With GFN1-xTB (tight binding), we obtain for SiGe7 [P-4m2] (at 1.5 GPa) (remark: doubtful: the gap is so narrow that the bands may be crossed or inverted) a calculated minimum direct band gap of 0.127 eV.

Calculations on MoK2OCl5 [I4mm, #107] with MACE-MPA-0 (machine-learned potential) yield a mean atomic volume of 26.6 Å³ per atom. In the lab, MoK2OCl5 (Pnma) shows a volume of 25.21 Å³/atom (diffraction).